- spinel CdCr2Se4 [Fd-3m]: revPBE+D3 (remark: D3 may have made this false) V/N 21.5 Å³/atom; vs expt.: volume 22.07 Å³/atom (diffraction)